DFT results

zinc-blende BN by HSE06 hybrid DFT => volume 5.8 A^3/atom [experiment: volume 5.91 Å³/atom (diffraction)]
WMo5 [Cmmm] by DFT (PBEsol) => volume 15.4 A^3/atom
Zn4HgTe5 [R3m] by r2SCAN meta-GGA => volume 29.9 A^3/atom
hexagonal Ti3Mo3Ge2Si [#189] by HSE06 hybrid DFT => volume 15.2 A^3/atom
tetragonal Mg2Sc2Ni [#139] by DFT (PBEsol) => volume 19.7 A^3/atom
K4H4TeS3 [P1] by DFT (PBEsol) => volume 22.4 A^3/atom
cubic HfMnCoGe [#216] by r2SCAN+rVV10 => volume 13.1 A^3/atom
cubic KSrMgIn [#216] by DFT (PBEsol) => volume 34.6 A^3/atom
trigonal Pd2AuIn3 [#164] by rev-vdW-DF2 => volume 18.8 A^3/atom
monoclinic Rb2BaSn2Te4 [#12] by HSE06 hybrid DFT => volume 40.9 A^3/atom
cubic LiHfPtIn [#216] by MACE-MPA-0 (machine-learned potential) => volume 17.0 A^3/atom
rhombohedral ordered Cd0.2Zn0.8Se [#160], under biaxial strain of -1.5% in the (0001) plane by PET-MAD-S 1.6 (machine-learned potential) => volume 23.4 A^3/atom
triclinic TaRuNiCu [#2] by SevenNet-0 (machine-learned potential) (remark: doubtful: it relaxed to a cell whose proportions differ from the given one's by over 8%) => volume 13.8 A^3/atom
hexagonal BaZnGa [#187] by HSE06 hybrid DFT => volume 29.8 A^3/atom
cubic MnCo2Al [#225], under biaxial strain of +1.6% in the (001) plane by r2SCAN+rVV10 => volume 11.4 A^3/atom
monoclinic ordered LaMo0.5W0.5N3 [#6] by HSE06 hybrid DFT => volume 13.0 A^3/atom